B2 NiMn | LAK | total magnetic moment per atom: 2.40 Bohr magnetons per atom
perovskite yttrium orthochromite (0 0 1) surface, d_slab = 7.8 Å | DFT (LDA) (remark: not the ground state) | total magnetic moment per atom: 0.60 Bohr magnetons per atom
Cu1 Y1, (110) surface slab, thickness ~7 Å, Zr replacing the outermost Y atoms | DFT-PBE | total magnetic moment per atom: 0.22 Bohr magnetons per atom
Fe1 Ni1 in P2/m, #10 | DFT-PBE | total magnetic moment per atom: 1.63 Bohr magnetons per atom; vs measured: Fe0.5Ni0.5 (alloy, Fm-3m): saturation moment per atom 1.56 μB (single crystal, 300 K, disordered, volume magnetization)
rutile vanadium(IV) oxide in P4_2/mnm, #136 | RPBE | total magnetic moment per atom: 0.33 Bohr magnetons per atom
CeLaTe6 in Amm2, sheet, 2 layers | PBE+D3(BJ) | total magnetic moment per atom: 0.06 Bohr magnetons per atom
hcp Co in P63/mmc | DFT (LDA) | total magnetic moment per atom: 1.55 Bohr magnetons per atom; vs measured: saturation moment per atom 1.71 μB
CaCoSi2O6 pyroxene | PBE+U | total magnetic moment per atom: 0.30 Bohr magnetons per atom
GeCrTe3 in R-3, sheet, 2 layers | r2SCAN+rVV10 | total magnetic moment per atom: 0.60 Bohr magnetons per atom
FeB-type manganese monoboride (0 0 1) surface, d_slab = 4.1 Å | rev-vdW-DF2 (remark: doubtful) | total magnetic moment per atom: 0.50 Bohr magnetons per atom
bcc elemental iron (0 0 1) surface in Im-3m, #229, d_slab = 4.3 Å | DFT-PBEsol | total magnetic moment per atom: 2.83 Bohr magnetons per atom
AgCrP2Se6 in C2 | DFT-PBE | total magnetic moment per atom: 0.30 Bohr magnetons per atom
CoNi2Cu2 in I4/mmm | optB88-vdW | total magnetic moment per atom: 0.51 Bohr magnetons per atom
NaMnP in P4/nmm | DFT (LDA) | total magnetic moment per atom: 0.51 Bohr magnetons per atom
scacchite (MnCl2) in R-3m, sheet, 3 layers | HSEsol (remark: not the ground state) | total magnetic moment per atom: 1.67 Bohr magnetons per atom
gamma-iron disilicide (1 1 1) surface, d_slab = 12.4 Å | RPBE (remark: doubtful) | total magnetic moment per atom: 0.00 Bohr magnetons per atom